Simulation summary

- SrPd₄Si₂ [P4₂/mnm, #136]: r²SCAN (remark: metallic, and in good metals electrons carry most of the heat) bulk over shear modulus 2.66, longitudinal sound speed 4.99 km/s, transverse sound speed 2.50 km/s, mean sound speed 2.80 km/s, Debye temperature 325 K, minimum lattice thermal conductivity 0.84 W/(m K)
- CrMnAs [P4/nmm, #129]: r²SCAN (remark: metallic, and in good metals electrons carry most of the heat) bulk over shear modulus 1.90, longitudinal sound speed 4.47 km/s, transverse sound speed 2.48 km/s, mean sound speed 2.76 km/s, Debye temperature 326 K, minimum lattice thermal conductivity 0.82 W/(m K)
- Hf3Ni4As4 [I-42m]: r²SCAN bulk over shear modulus 1.88, longitudinal sound speed 4.94 km/s, transverse sound speed 2.75 km/s, mean sound speed 3.07 km/s, Debye temperature 354 K, minimum lattice thermal conductivity 0.87 W/(m K)
- Ca5YGa6 [Immm]: r²SCAN (remark: metallic, and in good metals electrons carry most of the heat) bulk over shear modulus 2.25, longitudinal sound speed 4.19 km/s, transverse sound speed 2.21 km/s, mean sound speed 2.47 km/s, Debye temperature 255 K, minimum lattice thermal conductivity 0.58 W/(m K)
- Sr2Ag3Zn2 [C2/m]: r²SCAN (remark: metallic, and in good metals electrons carry most of the heat) bulk over shear modulus 2.34, longitudinal sound speed 3.38 km/s, transverse sound speed 1.76 km/s, mean sound speed 1.97 km/s, Debye temperature 204 K, minimum lattice thermal conductivity 0.47 W/(m K)
- Ta₂NbMoS₈ [Pmm2, #25]: r²SCAN+rVV10 (remark: metallic, and in good metals electrons carry most of the heat) bulk over shear modulus 1.75, longitudinal sound speed 4.08 km/s, transverse sound speed 2.32 km/s, mean sound speed 2.58 km/s, Debye temperature 286 K, minimum lattice thermal conductivity 0.67 W/(m K)
- TbMg [Pm-3m]: r²SCAN (remark: metallic, and in good metals electrons carry most of the heat) bulk over shear modulus 1.97, longitudinal sound speed 3.50 km/s, transverse sound speed 1.93 km/s, mean sound speed 2.15 km/s, Debye temperature 212 K, minimum lattice thermal conductivity 0.45 W/(m K)
- stannite CuZn₂InSe₄: r²SCAN bulk over shear modulus 2.38, longitudinal sound speed 4.24 km/s, transverse sound speed 2.20 km/s, mean sound speed 2.46 km/s, Debye temperature 256 K, minimum lattice thermal conductivity 0.58 W/(m K); vs measured: CuZn2InSe4 (sphalerite, cation-disordered, F-43m): Debye temperature = 259 K (ceramic, calorimetric, heat capacity)
- ZrTiAuN [Cmcm, #63]: r²SCAN (remark: metallic, and in good metals electrons carry most of the heat) bulk over shear modulus 2.36, longitudinal sound speed 5.42 km/s, transverse sound speed 2.82 km/s, mean sound speed 3.16 km/s, Debye temperature 384 K, minimum lattice thermal conductivity 1.0 W/(m K)
- BaTa₂Se₆ [P3̄1m, #162]: r²SCAN+rVV10 bulk over shear modulus 4.65, longitudinal sound speed 2.86 km/s, transverse sound speed 1.17 km/s, mean sound speed 1.32 km/s, Debye temperature 128 K, minimum lattice thermal conductivity 0.30 W/(m K)
- Ba₂CaSi₄B₂O₁₄ [I4̄2m, #121]: r²SCAN bulk over shear modulus 1.98, longitudinal sound speed 6.60 km/s, transverse sound speed 3.62 km/s, mean sound speed 4.04 km/s, Debye temperature 506 K, minimum lattice thermal conductivity 1.4 W/(m K)
- DyTiSi [P4/nmm]: r²SCAN (remark: metallic, and in good metals electrons carry most of the heat) bulk over shear modulus 1.58, longitudinal sound speed 5.21 km/s, transverse sound speed 3.06 km/s, mean sound speed 3.39 km/s, Debye temperature 369 K, minimum lattice thermal conductivity 0.84 W/(m K)
- Mg₄Pd₁₅Bi [P4/mmm, #123]: r²SCAN (remark: metallic, and in good metals electrons carry most of the heat) bulk over shear modulus 3.48, longitudinal sound speed 4.43 km/s, transverse sound speed 2.02 km/s, mean sound speed 2.28 km/s, Debye temperature 271 K, minimum lattice thermal conductivity 0.75 W/(m K)
- Co₂ZnSi [P4/mmm, #123]: r²SCAN (remark: metallic, and in good metals electrons carry most of the heat) bulk over shear modulus 1.83, longitudinal sound speed 6.50 km/s, transverse sound speed 3.65 km/s, mean sound speed 4.06 km/s, Debye temperature 546 K, minimum lattice thermal conductivity 1.6 W/(m K)
- V3AsO9 [Cc]: r²SCAN bulk over shear modulus 1.27, longitudinal sound speed 2.74 km/s, transverse sound speed 1.70 km/s, mean sound speed 1.87 km/s, Debye temperature 212 K, minimum lattice thermal conductivity 0.49 W/(m K)
- Ba₅Pt₂O₉(O₂) [C2/c, #15]: r²SCAN bulk over shear modulus 2.45, longitudinal sound speed 4.32 km/s, transverse sound speed 2.22 km/s, mean sound speed 2.49 km/s, Debye temperature 296 K, minimum lattice thermal conductivity 0.78 W/(m K)